Computed values

| Compound | Symmetry | Case | Functional | Remark | Result | experiment |
|---|---|---|---|---|---|---|
| gray As | R-3m | - | PET-OMAD-S (machine-learned potential) | doubtful: it relaxed to a cell whose proportions differ from the given one's by over 8% | mean atomic volume 20.7 Å^3/atom | volume = 21.30 Å³/atom (4 K, diffraction) |
| In2Si2O7 | C2/m | (110) surface, 15.6 Å film | PBE+D3(BJ) | - | ionization potential 7.39 eV | - |
| nickel hydride (NiH) | - | (001) slab, approx. thickness 11 Å, Co instead of the outermost Ni | WC | - | calculated electronic band gap 0.00 eV | - |
| niobium(IV) carbide (NbC) | F-43m | (110) slab, 6.8 Å slab | DFT (PBEsol) | - | nearest-neighbor distance averaged over all atoms 2.021 Å; height difference between the highest and lowest nuclei in the film 5.116 Å; shortest interatomic contact 2.009 Å | - |
| perovskite BaZrS3 | Pnma | (100) surface, 10.8 Å film | DFT (PBE) | - | nearest-neighbor distance averaged over all atoms 2.610 Å; height difference between the highest and lowest nuclei in the film 9.838 Å; shortest interatomic contact 2.351 Å | - |
| GeSb2Se2Te2 | R3m | sheet, 1 layer | HSEsol | doubtful | electron affinity (EA) 5.17 eV | - |
| ordered Ge0.1Si0.9 | Cm | neutral germanium-on-silicon antisite defect (site 2 of 9), Si-rich case, periodic cell with 30 atoms | AM05 | doubtful: it includes the strain energy of another functional's geometry | E_f -0.03 eV | - |
| WTaC2(010) surface | C2/m | 7.8 Å slab | DFT (PBEsol) | - | nearest-neighbor distance averaged over all atoms 2.096 Å; height difference between the highest and lowest nuclei in the film 6.402 Å; shortest interatomic contact 2.042 Å | - |
| GaAl5N6 | P31m | - | DFT (PBE) | - | ε_∞ (isotropic average) 4.739; n_∞ (orientational average) 2.177; refractive index difference n_e − n_o 0.046 | - |
| Al2GaAs3(010) surface | Imm2 | 6.1 Å slab | DFT (r2SCAN) | - | ionization potential 5.43 eV | - |
| zinc metasilicate (ZnSiO3) | R32 | substitutional boron impurity at the silicon site, site fraction 1/8 | DFT (PBE) | - | total magnetic moment per cell 0.999 μ_B; maximum local spin moment 0.148 μ_B | - |
| GaIn2Te3 | P-3m1 | substitutional silicon impurity at the gallium site, site fraction 1/4 | DFT (PBE) | - | substitution energy E_sub 0.93 eV | - |
| ordered Hf0.5Zr0.5O2(100) surface | Pmmn | 7.1 Å slab | HSE06@PBE | - | calculated electronic band gap 5.41 eV | - |
| In | - | (10-11) film, about 12 Å thick | DFT (PBE) | - | a-axis length 3.549 Å; lattice parameter b 5.477 Å; nearest-neighbor distance averaged over all atoms 3.263 Å; thickness between the outermost atoms 8.350 Å | - |
| ordered Mg0.5Cd0.5S(11-20) surface | P3m1 | 4.0 Å slab | HSE06@PBE | - | calculated electronic band gap 3.98 eV | - |
| ordered TiSi0.75Ge0.25 | Cmmm | substitutional scandium impurity at the titanium site (site 1 of 2), dopant: Sc, 6.25% | DFT-LDA | - | near-Fermi-level density of states (DOS, window half-width ≈ 0.4 eV) 0.599 states/eV per atom | - |
| CrMoO5S | Pm | two-dimensional crystal, N = 2 layers | DFT (PBE) | doubtful | electron affinity (EA) 7.32 eV | - |
| MoVH(010) surface | Cm | 7.9 Å slab | DFT (PBE) | - | near-Fermi-level density of states (DOS, window half-width ≈ 0.2 eV) 0.632 states/eV per atom | - |
| hexagonal-diamond germanium(11-20) surface | - | 12.0 Å thick hydrogen-passivated film | DFT-LDA | - | ionization potential 4.40 eV | - |
| Ni2MgSn | Fm-3m | - | SevenNet-0 (machine-learned potential) | - | mean atomic volume 14.6 Å^3/atom | volume = 14.17 Å³/atom (diffraction) |
| WNbS2Se2 | Pmm2 | - | LDA (VWN) | doubtful | near-Fermi-level density of states (DOS, window half-width ≈ 0.4 eV) 0.451 states/eV per atom | - |
| tetragonal strontium titanium oxide | - | - | DFT (r2SCAN) | - | mean atomic volume 11.9 Å^3/atom | volume = 11.84 Å³/atom (diffraction) |
| ZnLi(110) surface | Pm-3m | 6.4 Å slab | PBE+D3 | doubtful: it includes the strain energy of another functional's geometry | E_surf 1.11 J/m2 | - |
| NiFeMn | Pmmm | - | DFT (r2SCAN) | - | total magnetic moment per atom 2.02 μB per atom | - |
| IrNiSi2 | Pmn21 | (100) surface, 7.0 Å film | DFT (PBE) | - | near-Fermi-level density of states (DOS, window half-width ≈ 0.2 eV) 0.515 states/eV per atom | - |
| indium(III) antimonide (InSb) | - | (110) slab, 9.2 Å slab | vdW-DF-C09 | - | ionization potential 4.50 eV | ionisation energy = 4.77 eV (single crystal, (110) face, 300 K, p-type, 5e14 cm-3, photoelectric emission) |
| ordered W0.5Mo0.5S0.5Se1.5 | P3m1 | neutral vacancy on the sulfur sublattice, 24-atom cell, chemical potentials of the pure elements | DFT-LDA | doubtful: it includes the strain energy of another functional's geometry | E_f 4.16 eV | - |
| HfSeTe | - | two-dimensional crystal | DFT (PBE) | - | work function φ 4.72 eV | - |
| ordered Cd0.75Hg0.25S0.5Se0.5 | Pmm2 | substitutional phosphorus impurity at the sulfur site (next to 2 Cd and 2 Hg), site fraction 1/8 | DFT (PBEsol) | - | substitution energy E_sub 1.72 eV | - |
| ordered MgS0.6Te0.4(100) surface | I-4m2 | 8.6 Å slab | hybrid DFT (HSE06) | - | calculated electronic band gap 2.97 eV | - |
| ScYCl2 | P2/m | two-dimensional crystal, layer number N = 1 | MACE-MPA-0 (machine-learned potential) | doubtful: it includes the strain energy of another functional's geometry | formation energy from the elements -1.52 eV per atom | - |
| MoZrS4 | Pmmn | two-dimensional crystal, layer number N = 1 | PBE+D3(BJ) | - | calculated electronic band gap 0.00 eV | - |